crystal & symmetry & system & experiment & functional & atomic volume [Å3/atom] \\
\hline
beta-cristobalite SiO2 & I-42d & - & SiO2 (P3221): volume = 12.55 Å³/atom (diffraction) & HSE06 hybrid DFT & 15.5 \\
InGa2SbAs2 & #8 & - & - & r2SCAN meta-GGA & 26.5 \\
Cd2Si2PSbAs2 & #5 & - & - & HISS+SOC & 24.3 \\
Sn2Ge5Si & P3m1 & - & - & HSEsol & 24.8 \\
ScInSe2 & #8 & - & - & HSE06 hybrid DFT & 25.6 \\
CaWS4 & #88 & - & - & PBE0+SOC & 24.6 \\
In3Ga3Sb2As2P2 & #8 & - & - & PET-MAD-S 1.6 (machine-learned potential) & 26.5 \\
CaB2C2 & I4/mcm & - & - & DFT (PBEsol) & 10.3 \\
TiN & P-62m & - & TiN (Fm-3m): volume = 9.49 Å³/atom (diffraction) & DFT-LDA & 10.0 \\
MgHfZnGa & #47 & - & - & HSE06 hybrid DFT & 17.6 \\
fergusonite lutetium niobate & #15 & uniaxial strain ε = +0.8% along [100] & - & r2SCAN meta-GGA & 11.9 \\
CuPN2 & I-42d & - & - & PET-OMat-S (machine-learned potential) & 9.8 \\
Mo3AlNi2 & #156 & - & - & DFT (PBEsol) & 13.7 \\
Sr2OI2 & #72 & -1% isotropic strain within the (100) plane & unstrained Sr2OI2 (Ibam): volume = 31.09 Å³/atom (173 K, diffraction) & r2SCAN meta-GGA & 32.1 \\
Sb3Se2 & #166 & - & - & PBEsol+SOC & 26.9 \\
InGa3Te3Se & P3m1 & +1.5% biaxial strain in the (0001) plane & - & HSE06+D3 & 31.3 \\
NaFeSe3 & R-3 & - & - & DFT (PBEsol) & 20.8 \\
Cu2AlSi & #225 & - & - & r²SCAN+rVV10 & 12.9 \\
Ba2IrCu & #160 & -1.5% isotropic strain within the (0001) plane & - & PET-OMAD-S (machine-learned potential) & 33.7 \\
WMo2O8 & #164 & +3% isotropic strain within the (0001) plane & - & rVV10 & 15.2 \\
Pd4Se & #114 & - & - & PET-OMat-S (machine-learned potential) & 16.2 \\
Hf2AsP & #160 & - & - & r2SCAN meta-GGA & 18.8 \\
BaAsO3 & #160 & - & - & MACE-MPA-0 (machine-learned potential) & 18.6 \\
CeSnO4 & #123 & - & - & r²SCAN+rVV10 & 12.2 \\